[r²SCAN] C54 titanium disilicide (Fddd, orthorhombic), +0.75% uniaxial strain along [010]: atomic volume = 14.1 Å3/atom [observed: unstrained TiSi2 (Fddd): volume = 14.14 Å³/atom (diffraction)]
[GGA-PBE] zinc-blende ZnSe (F-43m): atomic volume = 23.5 Å3/atom [observed: volume = 22.76 Å³/atom (diffraction)]
[PET-OMAD-S (machine-learned potential)] trigonal Pt2Al3 (P-3m1, trigonal): atomic volume = 15.9 Å3/atom
[LDA] rhombohedral cadmium selenite (CdSeO3) (R-3c, rhombohedral): atomic volume = 13.9 Å3/atom [observed: CdSeO3 (Pnma): volume = 13.43 Å³/atom (298 K, diffraction)]
[PET-MAD-S 1.6 (machine-learned potential)] zinc-blende GaSb (F-43m), +2% biaxial strain in the (110) plane: atomic volume = 29.8 Å3/atom
[RPBE] tetragonal Hf2ZrTaN4 (I-4m2, tetragonal): atomic volume = 11.7 Å3/atom
[PET-MAD-S 1.6 (machine-learned potential)] wurtzite zinc monoxide (P63mc, hexagonal), +1% biaxial strain in the (0001) plane: atomic volume = 11.9 Å3/atom [observed: unstrained ZnO (P63mc): volume = 11.80 Å³/atom (diffraction)]
[GFN1-xTB (tight binding)] 3C-carborundum, +0.5% biaxial strain in the (001) plane: atomic volume = 11.3 Å3/atom [observed: unstrained SiC (F-43m): volume = 10.35 Å³/atom (diffraction)]
[GGA-PBEsol] K (Fm-3m) (remark: doubtful): atomic volume = 70.9 Å3/atom [observed: K (Im-3m): volume = 75.62 Å³/atom (diffraction)]
[GGA-PBE] tetragonal NbSiAs (P4/nmm, tetragonal), -1.2% biaxial strain in the (001) plane: atomic volume = 16.1 Å3/atom [observed: unstrained NbSiAs (P4/nmm): volume = 16.04 Å³/atom (diffraction)]
[PET-OMAD-S (machine-learned potential)] L12 titanium trialuminide (Pm-3m, cubic): atomic volume = 15.4 Å3/atom
[rev-vdW-DF2] zinc-blende ZnS (F-43m): atomic volume = 19.8 Å3/atom [observed: volume = 20.51 Å³/atom (diffraction)]
[GGA-PBEsol] tetragonal AlIn2N2P (I-4m2, tetragonal): atomic volume = 16.2 Å3/atom
[PET-OMat-S (machine-learned potential)] trigonal W2Ag (P-3m1, trigonal): atomic volume = 16.4 Å3/atom
[SCAN] alpha-germanium(II) telluride: atomic volume = 26.4 Å3/atom [observed: GeTe (Fm-3m): volume = 27.27 Å³/atom (diffraction)]
[vdW-DF-cx] KO3Br (R3m), +3.6% biaxial strain in the (0001) plane: atomic volume = 17.1 Å3/atom [observed: unstrained KO3Br (R3m): volume = 16.95 Å³/atom (diffraction)]
[GGA-PBEsol] wurtzite BeO (P63mc), -0.5% biaxial strain in the (0001) plane: atomic volume = 6.8 Å3/atom [observed: unstrained BeO (P63mc): volume = 6.90 Å³/atom (diffraction)]
[PET-MAD-S 1.6 (machine-learned potential)] cubic Li8TeO3 (Pm-3m, cubic): atomic volume = 11.5 Å3/atom
[LDA] zinc-blende AlAs (F-43m): atomic volume = 22.5 Å3/atom [observed: volume = 22.67 Å³/atom (diffraction)]
[GGA-PBEsol] CaZnC2O6 (R-3): atomic volume = 10.7 Å3/atom
[GGA-PBEsol] BaCu2S2 (I4/mmm), +2% biaxial strain in the (001) plane: atomic volume = 18.7 Å3/atom [observed: unstrained BaCu2S2 (Pnma): volume = 19.67 Å³/atom (diffraction)]
[GGA-PBEsol] cubic YAg2Sn (Fm-3m, cubic): atomic volume = 20.6 Å3/atom
[r²SCAN] δ′-niobium(III) nitride (P63/mmc, hexagonal), -1% biaxial strain in the (0001) plane: atomic volume = 10.5 Å3/atom [observed: unstrained NbN (P63/mmc): volume = 10.55 Å³/atom (diffraction)]
[PET-OMat-S (machine-learned potential)] trigonal HfTa2C3 (P-3m1, trigonal): atomic volume = 11.6 Å3/atom
[GGA-PBEsol] tetragonal YC2 (I4/mmm), at 6 GPa: atomic volume = 12.9 Å3/atom [observed: YC2 (I4/mmm) at ambient pressure: volume = 13.95 Å³/atom (diffraction)]
[r²SCAN] β-MoB2 (R-3m): atomic volume = 9.1 Å3/atom [observed: MoB2 (P6/mmm): volume = 8.14 Å³/atom (diffraction)]
[PET-OMAD-S (machine-learned potential)] matlockite (PbFCl) (P4/nmm, tetragonal): atomic volume = 19.9 Å3/atom [observed: volume = 20.32 Å³/atom (diffraction)]
[r²SCAN] hexagonal HfZr2NbN4 (P-6m2, hexagonal): atomic volume = 11.6 Å3/atom
[GGA-PBE] tetragonal TaZrC2 (P-4m2, tetragonal): atomic volume = 15.2 Å3/atom
[vdW-DF-cx] tetragonal YPd2Si2 (I4/mmm, tetragonal): atomic volume = 16.9 Å3/atom
[GGA-PBEsol] B2 MgAu (Pm-3m): atomic volume = 17.3 Å3/atom [observed: volume = 17.31 Å³/atom (diffraction)]
[GGA-PBEsol] tetragonal ordered Zn0.5Hg0.5Se (P-4m2, tetragonal): atomic volume = 25.5 Å3/atom